We ran r2SCAN on In2 Mg1 (010) [Cm] (8.4 Å thick film) and found that its mean distance to the nearest neighbour is 3.040 Å, its distance between the film's outermost nuclei is 6.596 Å and its shortest distance between two atoms is 2.961 Å.
When Al1 Au5 (10-10) [P-62m] (8.6 Å thick film) is calculated with HSE12s, the density of states within about 0.2 eV of the Fermi level is 0.268 states/eV per atom.
When a sheet of TlCdF2Br [P4mm] (1 layer) is calculated with LDA, the theoretical smallest direct gap is 0.754 eV.
When Ga1 La2 Ni2 (100) [Cmmm] (3.9 Å thick film) is calculated with HSE06, the theoretical band gap is 0.00 eV.
We ran revPBE0 on $\mathrm{Sn_{Pb}}$ (next to 2 S and 4 Se) in Pb2 S1 Se1 [Cmmm] (3.12% Sn-doped) and found that its theoretical widest gap near the Fermi level is 1.436 eV and its theoretical gap between filled and empty levels is 1.436 eV. In experiments on undoped PbS0.5Se0.5 (alloy, Fm-3m), the band gap is 0.33 eV (300 K).
When a neutral Bi vacancy in InBi [I4/m] (24-atom cell, In-rich) is calculated with PBEsol, the formation energy is 0.69 eV.
When $\mathrm{F_{O}}$ (site 3 of 3) in Ba2 Fe3 O8 Y1 [P4/mmm] (12.5% F-doped) is calculated with r2SCAN (remark: not the ground state), the lattice constant a is 3.921 Å, the lattice constant c is 12.26 Å, the mean distance from the doped site to its 2 nearest neighbours is 2.071 Å and the change in volume per atom is 3.326 %.
We ran r2SCAN on $\mathrm{Ga_{Sn}}$ (next to 3 In, 4 Ni and 2 Rh) in In3 Ni5 Rh1 Sn3 [Pmm2] (1 out of 6) and found that its substitution energy is -0.19 eV.
When neutral $\mathrm{Se_{S}}$ (site 1 of 9) in a sheet of Mo3 S9 Se1 W2 (calculated in a cell of 30 atoms) is calculated with HISS (remark: doubtful), the electron affinity is 3.92 eV.
We ran r2SCAN+D4 on a neutral Rb interstitial in RbLiTeCl6 [P312] (27-atom cell, from the pure elements) and found that its formation energy is -1.55 eV.
We ran TM on neutral $\mathrm{Vac_{Ti}}$ in Mo1 Pd1 Ti1 Zr1 [F-43m] (32-atom supercell, elemental reference states) (remark: doubtful: it includes the strain energy of another functional's geometry) and found that its formation energy is 4.03 eV.
When $\mathrm{S_{B}}$ in B1 Ni1 [Cmcm] (1 out of 12) is calculated with PBEsol, the substitution energy is 2.82 eV.
We ran PET-OMAD-S+D3(BJ) (machine-learned potential) on Hf2SSe3 [Pmn21] and found that its bulk modulus is 44 GPa.
We ran HSE06 on $\mathrm{Li_{Bi}}$ in rhombohedral BiFeO$_{3}$ (1 out of 8) and found that its substitution energy is 1.51 eV.
We ran HSE06 on the (001) surface of Sc3BiTe2 [Immm] (18.6 Å film) and found that its work function is 3.06 eV.
We ran HSE06 on the (100) surface of Al5P2Sb3 [I-4m2] (6.2 Å film) and found that its theoretical band gap is 0.27 eV.
When an isolated sheet of Hf1 Se1 Te1 [C2/m] (1 layer thick) is calculated with r2SCAN+D3(BJ), the theoretical band gap is 0.27 eV.
When neutral $\mathrm{Vac_{F}}$ in F6 Li1 Rb1 Sn1 [P312] (27-atom supercell, elemental reference states) is calculated with SevenNet-l3i5+D3(BJ) (machine-learned potential), the formation energy is 4.54 eV.
When Bi2 I2 S1 Se1 [Pm] is calculated with rVV10, the shear modulus (Hill average) is 7.76 GPa, the Young's modulus (Hill average) is 20.47 GPa and the Poisson's ratio (Hill average) is 0.319.
We ran HSE06 on a (001) thin film of In1 Pt1 Sr1 (~14 Å thick, indexed on the ordered crystal's axes, outermost Pt replaced by Ni) and found that its work function is 3.32 eV.
When the (100) surface of Pd3Au2AgSn6 [C2/m] (13.2 Å film) is calculated with PBEsol (remark: doubtful), the density of states within about 0.2 eV of the Fermi level is 0.368 states/eV per atom.
When a neutral Si vacancy (6-fold site) in MgScPt4Si2 [Amm2] (24-atom cell, from the pure elements) is calculated with PBEsol, the formation energy is 2.54 eV.
When Ag substituting for Pd in ScPdP [P31m] (1 in 9) is calculated with rMS-RPBEl (remark: doubtful: the average over energy may be far from the value at the Fermi level itself, and can even change the other way), the density of states within about 0.4 eV of the Fermi level is 0.208 states/eV per atom.
We ran PBEsol on Al2 As1 In2 Sb3 (11-20) [P3m1] (4.4 Å thick film) and found that its surface energy is 0.44 J/m².